orthorhombic ordered Cd0.25Hg0.75S0.25Te0.75 in Pmm2, [100] axis strained uniaxially by +2.25% by r²SCAN => cell volume per atom 33.1 Å³/atom
monoclinic ordered LiTa0.5Nb0.5O3 in C2 by PBE => cell volume per atom 12.5 Å³/atom
Au2PbSnS5 in P3m1 by vdW-DF-cx => cell volume per atom 21.0 Å³/atom
LaCuOSe in P4/nmm, +2% biaxial strain in the (001) plane by LDA => cell volume per atom 17.1 Å³/atom [experimental value: unstrained LaCuOSe (P4/nmm): volume = 18.19 Å³/atom (diffraction)]
cubic AuGa3 intermetallic in Pm-3n by r2SCAN+SOC => cell volume per atom 17.8 Å³/atom
hexagonal zirconium carbide (ZrC) in P6_3/mmc, initially NiAs-type by PET-OMat-S (machine-learned potential) => cell volume per atom 13.8 Å³/atom [experimental value: ZrC (Fm-3m): volume = 12.98 Å³/atom (298 K, diffraction)]
tetragonal strontium lead ruthenium oxide (SrPbRu2O6) in I-42m by PBE => cell volume per atom 12.5 Å³/atom
monoclinic chromium molybdenum nitride (Cr7MoN8) in Cm by PBE (remark: doubtful) => cell volume per atom 8.4 Å³/atom
orthorhombic ordered Sc0.5Ga0.5N in Pmc2_1 by PET-OMat-S (machine-learned potential) => cell volume per atom 13.1 Å³/atom
ilmenite-type lithium niobate, under biaxial strain of +1.2% in the (0001) plane by r2SCAN+D3(BJ) => cell volume per atom 11.2 Å³/atom [experimental value: unstrained LiNbO3 (R-3): volume = 11.26 Å³/atom (diffraction)]
MgCoAsCl in P3m1 by PBEsol => cell volume per atom 20.4 Å³/atom
trigonal mercury telluride (HgTe) in P3_221, at 2 GPa by WC => cell volume per atom 28.3 Å³/atom [experimental value: HgTe (F-43m) at ambient pressure: volume = 34.01 Å³/atom (diffraction)]